Computed values

trigonal Co$_{4}$Ni$_{7}$Cu intermetallic (P$\bar{3}$m1) / DFT (r2SCAN) / shear modulus: 99 GPa / Young's modulus: 258 GPa
chalcopyrite AgAlS$_{2}$ (I$\bar{4}$2d) / hybrid DFT (HSE06) / calculated band gap: 3.14 eV; vs expt.: band gap = 3.19 eV (single crystal, 300 K, thermoreflectance)
orthorhombic Mg$_{4}$Te$_{3}$S (Pmm2) / G0W0 with spin-orbit coupling / calculated band gap: 3.43 eV
monoclinic MnInTeO$_{6}$ (Pc) / r2SCAN+U / bulk modulus: 176 GPa
tetragonal rubidium lanthanum selenide RbLaSe$_{4}$ (P4/nbm) / r2SCAN's bands fitted to HSE06's (with spin-orbit coupling) / band gap of the bands used, in HSE06 with spin-orbit coupling: 1.61 eV
monoclinic magnesium zinc sulfide MgZn$_{2}$S$_{3}$ (Cc), temperature: 300 / DFT (r2SCAN) / lattice thermal conductivity along c at 300 K by the Boltzmann equation in r2SCAN: 15.16 W/(m K) / rise in the lattice thermal conductivity in r2SCAN at 300 K with one isotope of each element: 2.71 %
hexagonal YbHg$_{2}$ intermetallic (P6/mmm) / OFR2 / density: 13.47 g/cm³ / states at Fermi level: 0.78 per eV per atom
cubic magnesium zinc sulfide Mg$_{3}$ZnS$_{4}$ (P$\bar{4}$3m) / DFT (r2SCAN) / lattice thermal conductivity in its best direction at 300 K by the Boltzmann equation in r2SCAN: 17.72 W/(m K)
cubic Pd$_{2}$AgBi intermetallic (Fm$\bar{3}$m), (110) facet / DFT (r2SCAN) / surface energy: 0.82 J/m2
EuCo9Si2 (I41/amd) / DFT (r2SCAN) / bulk modulus: 143 GPa
La2MgO4 (Cmce) / hybrid DFT (HSE06) / complexity factor of the holes in HSE06: 1.3 / hole mass in HSE06, in the lightest direction: 1.41 mₑ / hole mass in HSE06, in the heaviest direction: 7.58 mₑ / least vertical distance from the holes' band to the next, near its edge, in HSE06: 0.04 eV / assured complexity factor of the holes in HSE06: 1.2 / assured density-of-states mass of the holes in HSE06: 2.33 mₑ
trigonal Ti$_{6}$ON (P$\bar{3}$1c), (11$\bar{2}$3) facet / DFT (r2SCAN) / surface energy: 2.33 J/m2
hexagonal thorium niobium silicide ThNbSi$_{3}$ (P6$_{3}$/mmc) / DFT (r2SCAN) / phonon-limited resistivity at 300 K along the best direction in r2SCAN: 18.20 μΩ cm
tetragonal Ag$_{2}$CuSbTe$_{4}$ (I$\bar{4}$2m), (211) facet / DFT (r2SCAN) / surface energy: 0.24 J/m2
trigonal Li$_{2}$TeCl$_{6}$ (P$\bar{3}$1m) / r2SCAN+rVV10, without spin-orbit coupling, over all directions / mean electron effective mass: 0.86 m_e
orthorhombic molybdenum nickel boride Mo$_{3}$NiB$_{3}$ (Cmcm) / linear response in r2SCAN / electron-phonon coupling λ: 0.35
orthorhombic ThMnCo$_{4}$ intermetallic (Cmmm) / DFT (r2SCAN) / density: 9.64 g/cm³ / energy above competing phases: 41 meV/atom / cohesive energy: 4.75 eV/atom / states at Fermi level: 0.67 per eV per atom
tetragonal ScZnAl$_{2}$ intermetallic (P4/mmm) / DFT (r2SCAN) / calculated band gap: 0.00 eV
orthorhombic erbium gallium sulfide Er$_{3}$GaS$_{6}$ (Cmc2$_{1}$) / DFT (r2SCAN) / electronic permittivity: 6.02 / lowest optical vibration at Γ: 69 cm⁻¹ / highest vibration at Γ, with the longitudinal shift: 387 cm⁻¹ / mean frequency of the polar vibrations: 171 cm⁻¹
cubic perovskite SrCrO$_{3}$ (Pm$\bar{3}$m) / r2SCAN, Reuss's bound at 300 K / Reuss bulk modulus at 300 K by r2SCAN: 179.6 GPa; vs expt.: bulk modulus = 178 GPa (perovskite, 298 K, high-pressure x-ray diffraction)
Sr2SbH (P4/nmm) / Kwant, on bands from HSE06 with spin-orbit coupling (remark: or more, for an indirect gap, without phonons) / tunnelling resistance at zero bias: 5 log₁₀ of Ω cm²
orthorhombic yttrium gallium oxide Y$_{3}$GaO (Pnma) / DFT (r2SCAN) / volume: 21.2 Å³/atom
tetragonal Ag$_{2}$MnGeSe$_{4}$ (I$\bar{4}$) / r2SCAN, with PBEsol+U's ε∞ / largest coupling of a longitudinal thickness vibration: 0.7 % / largest longitudinal piezoelectric voltage coefficient: 61.6 mV m/N / largest harvesting figure e31,f²/ε: 1.0 GPa
CaLaMgTaO6 (Pc) / Boltzmann equation in r2SCAN / share of the lattice thermal conductivity that is tunnelling between modes at 300 K by the Boltzmann equation in r2SCAN: 14.33 % / ratio of the best direction's lattice thermal conductivity to the worst's at 300 K by the Boltzmann equation in r2SCAN: 1.23 / lattice thermal conductivity in its worst direction at 300 K by the Boltzmann equation in r2SCAN: 3.00 W/(m K) / mean width of the phonons, as a share of their frequency, at 300 K by the Boltzmann equation in r2SCAN: 2.65 % / mean lattice thermal conductivity in r2SCAN at 300 K: 3.36 W/(m K)
tetragonal AgCuZnSnTe$_{4}$ (I$\bar{4}$) / r2SCAN+rVV10 / bulk modulus: 50 GPa
tetragonal barium magnesium gallium nitride BaMg$_{2}$Ga$_{2}$N$_{4}$ (P4/m) / hybrid DFT (HSE06) / formation energy: -0.66 eV/atom
CaSiO3 (P21/c) / DFT (r2SCAN) / lattice thermal conductivity along a at 300 K by the Boltzmann equation in r2SCAN: 2.09 W/(m K) / lattice thermal conductivity along b at 300 K by the Boltzmann equation in r2SCAN: 2.29 W/(m K) / lattice thermal conductivity along c at 300 K by the Boltzmann equation in r2SCAN: 1.90 W/(m K) / free path beyond which half of the heat is carried at 300 K by the Boltzmann equation in r2SCAN: 8.2 nm / mean lattice thermal conductivity with one isotope of each element at 300 K by the Boltzmann equation in r2SCAN: 2.06 W/(m K) / share of the heat-carrying phonons' scattering that is by four-phonon collisions at 300 K by the Boltzmann equation in r2SCAN: 14.4 %; vs expt.: CaSiO3 (wollastonite, P-1): thermal conductivity = 4.03 W/(m K) (polycrystal, 298 K, average over crystal orientations), thermal conductivity = 2.6 W/(m K) (ceramic)
monoclinic lutetium zinc gallium oxide LuZnGaO$_{4}$ (P2/m), (001) facet / DFT (r2SCAN) / ionization energy: 6.67 eV
A15 Nb$_{3}$Ge, (211) facet / DFT (r2SCAN) / surface energy: 1.99 J/m2
monoclinic bismuth tungsten oxide Bi$_{2}$WO$_{6}$ (C2/m) / HSE06 with independent particles / Abbe number on HSE06's bands: 19.2 / electronic permittivity by independent particles on HSE06's bands: 5.50 / absorption coefficient at 248 nm on HSE06's bands: 39.03 per μm
Li5Ba3Cd2 (P4/mbm) / anisotropic Eliashberg theory in r2SCAN / superconducting temperature by anisotropic Eliashberg theory in r2SCAN, with any correction for spin-orbit coupling: 0.8 K
monoclinic sodium bismuth oxide Na$_{5}$BiO$_{5}$ (C2/m) / DFT (r2SCAN) / net magnetic moment: 0.00 μB/atom